Simulation summary

Q: What does r2SCAN give for Hf2PdC (space group Cmcm, orthorhombic)?
A: The E_f is -0.86 eV atom⁻¹.

Q: What does PBEsol give for CaNi2AlGa (space group I-4m2, tetragonal)?
A: The E_f is -0.41 eV atom⁻¹.

Q: What does SevenNet-l3i5 (machine-learned potential) give for Rb2AgRuF6 (space group Fm-3m, cubic)?
A: The E_f is -2.04 eV atom⁻¹.

Q: What does N12 give for LuIrAl (space group P-62m, hexagonal)?
A: The E_f is -0.92 eV atom⁻¹.

Task: estimate the HSE06+D3(BJ) result for C20H18N4 (space group P-1, triclinic) (remark: doubtful: the cell isn't fully relaxed).
Answer: E_f 0.01 eV atom⁻¹

Q: What does PBEsol give for Rb3CrS4 (space group I-43m, cubic)?
A: The E_f is -0.92 eV atom⁻¹.

Task: estimate the BEEF-vdW result for scheelite-type PbWO4 (space group I41/a, tetragonal).
Answer: E_f -2.00 eV atom⁻¹
Experiment gives it a formation enthalpy of -1121 kJ/mol (298 K, Kubaschewski's thermochemical tables).

Q: What does PBEsol give for Ti2NiLi5 (space group I4/mmm)?
A: The E_f is 0.27 eV atom⁻¹.

Task: estimate the LAK result for Cd3Hg3S2Te4 (space group P3m1) (remark: doubtful: it includes the strain energy of another functional's geometry).
Answer: E_f -0.32 eV atom⁻¹

Q: What does MACE-MPA-0 (machine-learned potential) give for TiWRu3Co3 (space group P-4m2)?
A: The E_f is -0.17 eV atom⁻¹.

Task: estimate the WC result for ScZrNi4Al2 (space group P-6m2, hexagonal).
Answer: E_f -0.62 eV atom⁻¹

Task: estimate the r2SCAN result for V5Co6Si (space group Cmmm, orthorhombic).
Answer: E_f -0.27 eV atom⁻¹

Q: What does PBEsol give for ZnPb3O4 (space group Amm2, orthorhombic)?
A: The E_f is -0.98 eV atom⁻¹.

Q: What does HSE06 give for PdIr2Si2 (space group P-3m1, trigonal)?
A: The E_f is -0.69 eV atom⁻¹.

Q: What does r²SCAN-L give for ordered HgSnS1.5Te0.5 (space group P4mm, tetragonal) (remark: doubtful: it includes the strain energy of another functional's geometry)?
A: The E_f is -0.22 eV atom⁻¹.

Q: What does PET-OMAD-S (machine-learned potential) give for Ba3Cu6SiGe2 (space group C2/c, monoclinic)?
A: The E_f is -0.26 eV atom⁻¹.

Q: What does optB86b-vdW give for VIr7 (space group P-6m2) (remark: doubtful: it includes the strain energy of another functional's geometry)?
A: The E_f is -0.21 eV atom⁻¹.

Q: What does PET-MAD-S 1.6+D3(BJ) (machine-learned potential) give for C6H4ClBi3 (space group P-1)?
A: The E_f is 0.54 eV atom⁻¹.

Q: What does PBEsol give for MgCdCu2O4 (space group Cmmm)?
A: The E_f is -1.13 eV atom⁻¹.

Task: estimate the HSE06 result for MgSnN2 (space group R-3m).
Answer: E_f -0.28 eV atom⁻¹

Task: estimate the PBEsol result for Fe7Ru3PdNi3 (space group P4mm, tetragonal) (remark: doubtful).
Answer: E_f 0.06 eV atom⁻¹

Task: estimate the AM05 result for Ba2SnOS3 (space group Immm).
Answer: E_f -1.72 eV atom⁻¹

Q: What does vdW-DF-cx give for CaMgW4O10 (space group Amm2, orthorhombic) (remark: doubtful: it includes the strain energy of another functional's geometry)?
A: The E_f is -2.06 eV atom⁻¹.

Task: estimate the BEEF-vdW result for Ti3Mn2Pd (space group P4/mmm) (remark: doubtful: it includes the strain energy of another functional's geometry).
Answer: E_f -0.42 eV atom⁻¹

Task: estimate the rVV10 result for VPd6In (space group P4/mmm).
Answer: E_f -0.34 eV atom⁻¹

Task: estimate the HSE06 result for NbRu4Al (space group F-43m, cubic).
Answer: E_f -0.03 eV atom⁻¹

Q: What does PBEsol give for 6H-SiC (started as P63mc (form 1))?
A: The E_f is -0.27 eV atom⁻¹.
Experiment gives SiC (P63mc) a formation enthalpy of -65.2 kJ/mol (6H, 298 K).

Q: What does MACE-MPA-0 (machine-learned potential) give for Cd5Mg2Te7 (space group R3m, rhombohedral)?
A: The E_f is -0.61 eV atom⁻¹.

Task: estimate the PBEsol result for MgZnSe2 (space group P4/mmm).
Answer: E_f -0.82 eV atom⁻¹

Q: What does SCAN+rVV10 give for C8H9IN2O3 (space group P-1, triclinic) (remark: doubtful: it includes the strain energy of another functional's geometry)?
A: The E_f is -0.38 eV atom⁻¹.

Task: estimate the LDA result for Ag3BiSe4 (space group P-43m, cubic).
Answer: E_f -0.01 eV atom⁻¹

Q: What does HSE06 give for W2Mo2Ni (space group P1, triclinic) (remark: doubtful: it includes the strain energy of another functional's geometry)?
A: The E_f is 0.27 eV atom⁻¹.